With hybrid DFT (HSE06), we obtain for In3Al2GaP5Bi in Cm an atomic volume of 24.7 Å3/atom.
Calculations on HP1-SiS2 in P21/c with DFT (LDA) yield an atomic volume of 21.3 Å3/atom. Measurements on SiS2 (I-42d) find a volume of 21.34 Å³/atom (diffraction).
With PET-OMAD-S (machine-learned potential), we obtain for cesium sodium aluminum chloride (Cs2NaAlCl6) in Fm-3m an atomic volume of 26.6 Å3/atom.
Calculations on silver boride (AgB) in P-3m1 with SevenNet-l3i5 (machine-learned potential) yield an atomic volume of 12.6 Å3/atom.
With PET-OMat-S (machine-learned potential), we obtain for CaGe2Te3 in Immm an atomic volume of 29.4 Å3/atom.
With DFT (r2SCAN), we obtain for ScAuGaAl4 in P4/mmm an atomic volume of 17.7 Å3/atom.
Calculations on ordered CaMg0.5Zn1.5 in R-3m with vdW-DF3-opt1 yield an atomic volume of 20.7 Å3/atom.
Calculations on ordered Sn0.1Ge0.1Si0.8 in Cm with GFN1-xTB (tight binding) yield an atomic volume of 23.0 Å3/atom.
Calculations on Mg5ZnS2Te4 in P3m1 with AM05 yield an atomic volume of 29.2 Å3/atom.
With DFT-PBEsol, we obtain for stannite Cu2HgSiTe4 in I-42m (+0.8% uniaxial strain along [100]) an atomic volume of 27.4 Å3/atom.
Calculations on intermetallic TaCoRh in C2/m with optB86b-vdW yield an atomic volume of 13.8 Å3/atom.
With DFT (r2SCAN), we obtain for Pd2CuGa in P4/mmm an atomic volume of 13.7 Å3/atom.